Computed values

[PBEsol] galena (PbS) (Fm-3m, cubic), (0 0 1) surface plane, film thickness 8.9 Å: calculated energy gap = 0.87 eV [observed: bulk PbS (Fm-3m): band gap = 0.41 eV (bulk)]
[LDA] Co10Ag3Pd (Pm, monoclinic): calculated energy gap = 0.00 eV
[LDA+SOC] Pt3S3Te2Se, two-dimensional crystal: calculated energy gap = 0.90 eV
[HSE06@PBE] ε-InSe: calculated energy gap = 0.89 eV [observed: band gap = 1.31 eV (4 K, near-band-edge photoluminescence peak)]
[HSE06@PBE] Pb2SSe (P4/nmm, tetragonal), (1 0 0) surface plane, film thickness 6.4 Å: calculated energy gap = 1.12 eV [observed: bulk PbS0.5Se0.5 (alloy, Fm-3m): band gap = 0.33 eV (300 K)]
[LDA] MgMnGe, (001) slab, roughly 13 Å in thickness, outermost Mg sites occupied by Cd: calculated energy gap = 0.00 eV
[revTPSS] KNaTaNbO6 (F-43m, cubic): calculated energy gap = 1.90 eV
[SCAN] Al2O3 (R3m), (11-20) surface, 7.5 Å film: calculated energy gap = 3.91 eV [observed: bulk Al2O3 (R-3c): band gap = 9.0 eV]
[PBE+D3(BJ)] GeP (C2/m, monoclinic), two-dimensional crystal, 2-layer: calculated energy gap = 0.71 eV [observed: bulk GeP (C2/m): band gap = 0.9 eV]
[GLLB-SC] WMoTe4 (C2/m, monoclinic): calculated energy gap = 1.14 eV
[HSEsol] 2H-ScCuO2 (P63/mmc, hexagonal), (11-20) surface plane, film thickness 8.0 Å: calculated energy gap = 3.41 eV [observed: bulk ScCuO2 (phase not stated): optical gap = 3.3 eV]
[PBE] TiNb (Cmmm), (100) surface, 8.2 Å film: calculated energy gap = 0.00 eV
[HSE06@PBE] behierite (BTaO4), (1 1 0) surface plane, film thickness 13.2 Å: calculated energy gap = 5.34 eV
[HSE06@PBE] chalcopyrite CdSiAs2 (I-42d), (110) surface, 4.2 Å film: calculated energy gap = 1.63 eV [observed: bulk CdSiAs2 (I-42d): band gap = 1.55 eV]
[PBE+D3(BJ)] As4P3I3 (Cm, monoclinic), two-dimensional crystal, 4-layer: calculated energy gap = 0.00 eV
[PBE+D3(BJ)] InGaP2 (Pmn21, orthorhombic): calculated energy gap = 1.02 eV [observed: Ga0.5In0.5P (alloy, F-43m): band gap = 1.92 eV (298 K, totally disordered alloy, near 1:1 Ga:In)]